DFT results

Calculations on VB2 (R-3m) with hybrid DFT (HSE06) yield a N(E) within ~0.2 eV of EF of 0.136 states/eV per atom.
Calculations on Nb2TiSnS8 (P-1, triclinic) with vdW-DF2 yield a N(E) within ~0.4 eV of EF of 0.408 states/eV per atom.
Calculations on TaNbC2 (I41/amd) with DFT-PBEsol yield an elastic stiffness constant C33 of 758.5 GPa, an elastic stiffness constant C44 of 183.5 GPa, a Poisson's ratio from the Hill-averaged bulk and shear moduli of 0.219, a polycrystalline longitudinal elastic wave velocity vl of 7.543 km s⁻¹, a transverse sound velocity vt of the polycrystalline aggregate of 4.526 km s⁻¹ and a Debye temperature derived from elastic moduli of 670.6 K.
With GLLB-SC, we obtain for Zn4Se3Te (Pmm2) (+5.4% shear strain between [100] and [001]) a computed band-gap energy of 1.7 eV.
Calculations on In4NP3 (R3m, rhombohedral) (+3% biaxial strain in the (0001) plane) with PET-OMAD-S (machine-learned potential) (remark: without LO-TO splitting) yield a highest Γ-point phonon frequency of 499 cm^-1.
Calculations on YMn2GeSi (I4mm, tetragonal) with SCAN+rVV10 yield a net magnetization of 0.9 μB/atom.
With r2SCAN+D3(BJ)-ATM, we obtain for ordered Ta0.5Nb0.5WB (Pm, monoclinic) a V/N of 14 Å3/atom.
With PBEsol+DMFT, we obtain for Cr2CP2 (C2/m, monoclinic) (on the lattice of V2CP2) a computed band-gap energy of 0.0 eV.
Calculations on TaGeSe2 (P-6m2, hexagonal) with LAK yield a V/N of 23 Å3/atom.
Calculations on ordered Mg0.75Hg0.25S (P-43m, cubic) (+3% biaxial strain in the (110) plane) with rSCAN yield a computed band-gap energy of 2.1 eV.
With revTPSS, we obtain for ordered Mg0.5Cd0.5S0.5Te0.5 (P3m1, trigonal) (+1% uniaxial strain along [0001]) a V/N of 29 Å3/atom.
With DFT (r2SCAN), we obtain for Au5Ag (Cmmm, orthorhombic) (+1% uniaxial strain along [010], other dimensions held) a lowest ω_opt(Γ) (< 0 if imaginary) of 56.09 cm^-1.
With LAK, we obtain for FeAlGe (P4/nmm, tetragonal) a N(E) within ~0.2 eV of EF of 0.488 states/eV per atom.
With hybrid DFT (HSE06), we obtain for ordered Mg0.5Cd0.25Zn0.25Se (R3m, rhombohedral) a V/N of 26 Å3/atom.
With DFT (r2SCAN), we obtain for AgGaSe2 (P42/m, tetragonal) a V/N of 31 Å3/atom. Experiment gives AgGaSe2 (I-42d) a volume of 24.42 Å³/atom (diffraction).
Calculations on HgGeS (P3m1, trigonal) (+2.4% biaxial strain in the (0001) plane) with rVV10 yield a V/N of 27 Å3/atom.
With DFT (r2SCAN), we obtain for Zr2CrFe3 (R-3m, rhombohedral) (remark: not the ground state; doubtful) a N(E) within ~0.4 eV of EF of 0.992 states/eV per atom, a spin polarisation in the vicinity of the Fermi level of -4.34 %, a highest zone-center phonon frequency of the computed cell of 316.7 cm^-1 and a maximum spin magnetic moment on a single atom of 2.505 μB.
Calculations on CdAl4P4Te (R3m, rhombohedral) (+1% uniaxial strain along [11-20]) with DFT (r2SCAN) yield a lowest ω_opt(Γ) (< 0 if imaginary) of 32.73 cm^-1.
With SCAN, we obtain for Ca2BiSb2 (Immm, orthorhombic) (+1.2% biaxial strain in the (100) plane) a N(E) within ~0.2 eV of EF of 0.413 states/eV per atom.
Calculations on Zn2GeO4 (I-42d) (at 9 GPa) with DFT (r2SCAN) yield an a of 6.893 Å, a unit-cell edge length c of 6.552 Å, a ρ of 5.705 g/cm³, a nearest-neighbor distance averaged over all atoms of 1.800 Å and an average nearest-neighbor distance at the 4-coordinate Ge site of 1.748 Å. As measured, Zn2GeO4 (R-3) at ambient pressure has a density of 4.823 g/cm³.
With DFT-PBEsol, we obtain for SrHfPd2Al (I-4m2, tetragonal) a lowest ω_opt(Γ) (< 0 if imaginary) of 99.54 cm^-1, a phonon resistivity ρph perpendicular to c at room temperature of 56.75 uOhm cm, a c-axis electron-phonon resistivity at room temperature of 85.01 uOhm cm, an e-ph coupling constant of 0.665 and an electronic mean free path ℓ at room temperature of 2.522 nm.
With WC, we obtain for Cs2PdTe2 (Immm, orthorhombic) a V/N of 37 Å3/atom.
With DFT (LDA), we obtain for Mo2N (P-31m, trigonal) (on the lattice of Nb2N) a N(E) within ~0.2 eV of EF of 0.673 states/eV per atom.
With r2SCAN+D3(BJ)-ATM, we obtain for RhClBr2 (C2/m) a V/N of 25 Å3/atom.
With DFT-PBEsol, we obtain for CsVOBrCl3 (P1) (-2% biaxial strain in the (100) plane) (remark: without LO-TO splitting) a highest Γ-point phonon frequency of 1041 cm^-1.
With PET-OMat-S (machine-learned potential), we obtain for La2AlCd (P4/mmm) an elastic stiffness constant C44 of 35.74 GPa, a Poisson's ratio from the Hill-averaged bulk and shear moduli of 0.268, a polycrystalline longitudinal elastic wave velocity vl of 3.632 km s⁻¹, a transverse sound velocity vt of the polycrystalline aggregate of 2.045 km s⁻¹ and a Debye temperature derived from elastic moduli of 220.6 K.
Calculations on Fr2RbBiH2F4 (I4/mmm, tetragonal) with DFT (r2SCAN) yield an electron effective mass m* of 0.83 mₑ.
Calculations on Nb3Pt4 (I4/mmm, tetragonal) with optB86b-vdW (remark: doubtful: it includes the strain energy of another functional's geometry) yield a heat of formation of -0.6 eV/atom.
Calculations on LuCuO2 (P63/mmc, hexagonal) (-0.5% biaxial strain in the (10-10) plane) with DFT-PBEsol yield a V/N of 14 Å3/atom.
Calculations on CaIrGaAl (R3m) with DFT-PBEsol yield a product of resistivity and electron mean free path, averaged over directions of 17.65 10⁻¹⁶ Ω m², an in-plane ρλ product of 12.35 10⁻¹⁶ Ω m², a ρ0λ along c of 124.6 10⁻¹⁶ Ω m², a Poisson's ratio from the Hill-averaged bulk and shear moduli of 0.280, a polycrystalline longitudinal elastic wave velocity vl of 4.358 km s⁻¹ and a transverse sound velocity vt of the polycrystalline aggregate of 2.408 km s⁻¹.
With MACE-MPA-0+D3(BJ) (machine-learned potential), we obtain for ordered Ga0.5Al0.5BAs2 (Amm2, orthorhombic) a Voigt–Reuss–Hill shear modulus of 37.12 GPa, a modulus of elasticity (Hill average) of 96.62 GPa, a Poisson's ratio from the Hill-averaged bulk and shear moduli of 0.301, a HV (empirical estimate) of 5.605 GPa, a polycrystalline longitudinal elastic wave velocity vl of 5.186 km s⁻¹ and a transverse sound velocity vt of the polycrystalline aggregate of 2.765 km s⁻¹.
Calculations on LuZr3N4 (Pm-3m, cubic) with MACE-MPA-0 (machine-learned potential) yield a V/N of 12 Å3/atom.